DFT results

Ti4MoWSe2Te10 [Cm]; rVV10; DOS within ~0.4 eV of E_F: 0.808 states/eV per atom; mixing energy relative to Ti2MoSeTe5 and Ti2WSeTe5 in the Cm structure: -0.193 meV/atom
clinoenstatite-type magnesium metagermanate, substitutional ruthenium on the germanium site, 1 in 8; HSE06 hybrid DFT; calculated width of the largest electronic gap close to E_F: 2.779 eV; calculated electronic gap between occupied and empty levels: 2.779 eV; vs measured: undoped MgGeO3 (Pbca): optical gap = 5.68 eV (polycrystal, 295 K, diffuse reflectance)
Cs2NiAs2 [C2/c], Se substituting for As, 1 in 12; HSE06 hybrid DFT; calculated width of the largest electronic gap close to E_F: 1.035 eV; calculated electronic gap between occupied and empty levels: 1.035 eV; total spin moment m_s of the cell: 1 μ_B; largest on-site spin moment: 0.300 μ_B
B27 titanium monosilicide; DFT (PBEsol); DOS within ~0.2 eV of E_F: 0.298 states/eV per atom
Au4AgSn [C2/m]; mBEEF; DOS within ~0.2 eV of E_F: 0.242 states/eV per atom
chalcopyrite AgGaSe2 [I-42d], Cu substituting for Ga, 1 in 8; r2SCAN meta-GGA; energy of substitution: 2.15 eV
Ti8ZnSb2(001) [C2/m], 12.7 Å film; DFT-LDA (remark: doubtful: it includes the strain energy of another functional's geometry); E_surf: 1.69 J/m²
Hg2Zn3CdS2Se4 [P1]; DFT-LDA (remark: doubtful: it includes the strain energy of another functional's geometry); formation energy per atom: -0.51 eV atom⁻¹
Nb4W3 [R-3m], (0001) surface, 19.4 Å film; r2SCAN meta-GGA; workfunction: 4.08 eV
EuIrSn2(010) [Cmcm], 11.0 Å film; HSE06 hybrid DFT; DOS within ~0.2 eV of E_F: 0.328 states/eV per atom; spin polarization near E_F: 7.57 %; largest on-site spin moment: 6.983 μ_B
Pd5Te [Cmmm], neutral vacancy on the tellurium sublattice, 36-atom cell; HISS; DOS within ~0.4 eV of E_F: 0.507 states/eV per atom
Y3NiIn2Ga3 [P31m], substitutional aluminum on the gallium site, 1 in 9; r2SCAN meta-GGA; DOS within ~0.4 eV of E_F: 0.363 states/eV per atom